Calculated properties

| crystal | space group | case | theory | remark | result | experiment |
|---|---|---|---|---|---|---|
| AlB2-type MgB2 | #191 | +4.5% uniaxial strain along [1-100] | DFT (r2SCAN) | without LO-TO splitting | ω_max(Γ) 697 cm-1 | - |
| InSc2N3 | P-3m1 | on the lattice of YSc2N3 | hybrid DFT (HSE06) | - | calculated energy band gap 2.11 eV | - |
| ScNb2VB4 | Pm | - | vdW-DF-cx | - | calculated energy band gap 0.00 eV | - |
| TaCo3 | R-3m | at 5 GPa | MACE-MPA-0 (machine-learned potential) | - | atomic volume 11.9 Å^3/atom | TaCo3 (R-3m) at ambient pressure: volume 12.21 Å³/atom (diffraction) |
| HgTe | #186 | - | DFT (r2SCAN) | - | atomic volume 35.6 Å^3/atom | HgTe (F-43m): volume 33.70 Å³/atom (diffraction) |
| GaAlPAs | Pmm2 | -0.5% biaxial strain in the (001) plane | HSE03 | - | calculated energy band gap 1.83 eV | - |
| PbCaTi2O6 | #123 | at 1.5 GPa | DFT-PBEsol | - | atomic volume 11.6 Å^3/atom | - |
| Heusler TiFe2Sn | - | -2.4% biaxial strain in the (001) plane | DFT-PBEsol | - | calculated energy band gap 0.00 eV | - |